First-principles data

We ran r²SCAN+rVV10 on ordered K₀.₅Na₀.₅VN₂ (No. 82) and found that its computed E_gap is 1.34 eV.

We ran hybrid DFT (HSE06) on CaAl₂ThO₆ (No. 51) and found that its computed E_gap is 6.06 eV.

When CsMn4AsSe3 (Amm2) is calculated with hybrid DFT (HSE06), the computed E_gap is 2.48 eV.

When Ni₇O₈ (No. 2) is calculated with r²SCAN+U, the computed E_gap is 0.96 eV.

We ran hybrid DFT (HSE06) on TlInThF₆ (No. 174) and found that its computed E_gap is 3.44 eV.

When CsCrF₃ (No. 140) is calculated with r²SCAN+U, the computed E_gap is 2.57 eV.

When AcOBr (No. 129) is calculated with hybrid DFT (HSE06), the computed E_gap is 5.37 eV.

When Sr2ScNbO6 (Fm-3m) is calculated with hybrid DFT (HSE06), the computed E_gap is 4.28 eV.

When AgCuB2S4 (I-4) is calculated with r²SCANh, the computed E_gap is 2.81 eV.

When RbPb₂Cl₅ (No. 140) is calculated with r²SCAN+rVV10, the computed E_gap is 4.13 eV. When RbPb2Cl5 (monoclinic, P21/c) is measured, the band gap is 4.83 eV.

We ran HSEsol on TlAl₃Se₅ (No. 160) and found that its computed E_gap is 2.23 eV.

When SrHg₂F₆ (No. 189) is calculated with hybrid DFT (HSE06), the computed E_gap is 3.63 eV.

When AlHF2 (Ima2) is calculated with hybrid DFT (HSE06), the computed E_gap is 6.74 eV.

When 2H-SnS2 (P-3m1) is calculated with DFT (r2SCAN), the computed E_gap is 1.89 eV. As measured, it has a band gap of 2.2 eV (CdI2 type, berndtite).

We ran an optimally tuned hybrid on CaF₂·6H₂O (No. 150) and found that its computed E_gap is 10.51 eV.

We ran DFT (PBE) on MgSi₄B₂ (No. 63) and found that its computed E_gap is 0.00 eV.

When SiAs₂S₅ (No. 5) is calculated with hybrid DFT (HSE06), the computed E_gap is 3.32 eV.

When MgZrBi (No. 129) is calculated with DFT (PBE), the computed E_gap is 0.00 eV.

When SrPbLuTaO₆ (No. 146) is calculated with DD-r²SCANH with spin-orbit coupling, the computed E_gap is 5.21 eV.

We ran DFT (PBE) on ScRhTe (No. 62) and found that its computed E_gap is 0.00 eV.

When LiYScIr (P4/nmm) is calculated with DFT (r2SCAN), the computed E_gap is 0.00 eV.

We ran hybrid DFT (HSE06) on SrO (No. 160) and found that its computed E_gap is 3.88 eV. In the lab, SrO (phase not stated) shows a band gap of 5.7 eV (indirect, approximate).

When LiCoO₂ (No. 2) is calculated with DFT (r2SCAN), the computed E_gap is 0.76 eV.

When Pb₂PtI₆ (No. 14) (nonmagnetic calculation) is calculated with r²SCAN+rVV10, the computed E_gap is 1.61 eV.

We ran DFT (PBE) on cubic GaN and found that its computed E_gap is 1.54 eV. In the lab, it shows a band gap of 3.3 eV (zincblende, 0 K).

When tetradymite (Bi₂Te₂S) (No. 166) is calculated with hybrid DFT (HSE06), the computed E_gap is 0.84 eV. Experiment gives it a band gap of 0.22 eV (polycrystal, from the Seebeck coefficient against temperature).

We ran DFT (r2SCAN) on Pd2ZnP (Pmn21) and found that its computed E_gap is 0.00 eV.

When Y2Hf4O5N4 (C2/m) is calculated with hybrid DFT (HSE06), the computed E_gap is 3.62 eV.

When Ag2CO3 (Cmcm) is calculated with hybrid DFT (HSE06), the computed E_gap is 1.90 eV. Measurements on Ag2CO3 (P21/m) find an optical gap of 2.36 eV (from a Tauc plot for an indirect gap, at an unstated temperature, by diffuse reflectance, on a powder).

When La₃SbO₃F₃ (No. 166) is calculated with hybrid DFT (HSE06), the computed E_gap is 1.90 eV.

When rosiaite-type SrSb₂O₆ is calculated with DFT (r2SCAN), the computed E_gap is 3.73 eV. Experimentally, it has a band gap of 5.0 eV (powder, optical).

When NaMgP (No. 129) is calculated with hybrid DFT (HSE06), the computed E_gap is 2.43 eV.